We ran r2SCAN on trigonal CaMg₂Sb₂ (P3̄m1) and found that its lattice constant a is 4.660 Å, its lattice constant c is 7.567 Å, its density is 3.876 g/cm³, its mean distance to the nearest neighbour is 2.932 Å and its shortest distance between two atoms is 2.846 Å. Measurements on it find a = 4.66, c = 7.58 Å (CaAl2Si2 type, trigonal, literature diffraction) and a density of 3.95 g/cm³ (Al2CaSi2 type, direct density measurement). When a neutral Vac(B) center in a sheet of BN (32-atom cell) is calculated with MS2, the electron affinity is 5.80 eV.